First-principles data

PET-OMat-S (machine-learned potential) run on CaIrSn [P4/nmm], +1.5% biaxial strain in the (001) plane finished: energy relative to the unstrained structure = 4.869 meV atom⁻¹, average in-plane normal stress (+ tensile, − compressive) = 2.155 GPa
DFT-PBEsol run on WHfNbO₆ [P1, triclinic] finished: cell volume per atom = 22.1 Å³/atom
DFT-r2SCAN run on RaSrS2 [R-3m] finished: static dielectric constant = 12.0
DFT-HSE06 run on Rb₂TaSBr₅ [I4mm, tetragonal] finished: computed minimum direct band gap = 2.795 eV
mBEEF run on Zr₂HfN [Immm, orthorhombic] finished: N(E) within ~0.2 eV of EF = 0.528 states/eV per atom, Fermi-surface average of vF = 3.894 10⁵ m/s
PET-MAD-S 1.6 (machine-learned potential) run on Tl₂InH₃F₆ [C2/m, monoclinic] finished: maximum phonon frequency at Γ (simulation cell) = 1423 cm^-1
DFT-r2SCAN run on IrCu₈ [I4/mmm, tetragonal], under uniaxial strain of +1.5% in the [110] direction finished: N(E) within ~0.2 eV of EF = 0.437 states/eV per atom, energy relative to the unstrained structure = 0.732 meV atom⁻¹, uniaxial stress (tension positive) = 1.226 GPa
HSE12 run on W₃Ga [Pm3̄n, cubic] finished: N(E) within ~0.2 eV of EF = 0.263 states/eV per atom
vdW-DF-cx run on ScAgO2 [P63/mmc] finished: cell volume per atom = 13.7 Å³/atom
r²SCAN+D3(BJ) run on scheelite SrWO₄ [I4₁/a, tetragonal] (remark: without LO-TO splitting) finished: ω_max(Γ) = 936 cm^-1 [experimental value: highest zone-centre phonon = 921 cm⁻¹ (room-temperature Raman scattering)]
DFT-HSE06 run on Nb₂RuNi [P4/mmm, tetragonal] finished: cell volume per atom = 14.7 Å³/atom
DFT-HSE06 run on In₂AlNP₂ [I4̄m2, tetragonal] finished: computed Eg = 0.76 eV
PBEsol+D3(BJ) run on Sr₆As₃I₂Cl [C2/m, monoclinic] (remark: doubtful: it includes the strain energy of another functional's geometry) finished: ΔEf = -1.65 eV/atom
TASK run on HfFe₅ [Cmmm, orthorhombic] finished: N(E) within ~0.2 eV of EF = 0.766 states/eV per atom, spin polarization ratio near the Fermi energy = -55.10 %, max. atomic spin moment ms = 2.891 μ_B
AM05 run on Nb₂Mo₂V₃CrC₄ [I4mm, tetragonal] finished: N(E) within ~0.4 eV of EF = 0.607 states/eV per atom
SevenNet-l3i5+D3(BJ) (machine-learned potential) run on AgAuS [P2₁/m, monoclinic], +2% biaxial strain in (100), no Poisson relaxation (remark: without LO-TO splitting) finished: ω_max(Γ) = 318 cm^-1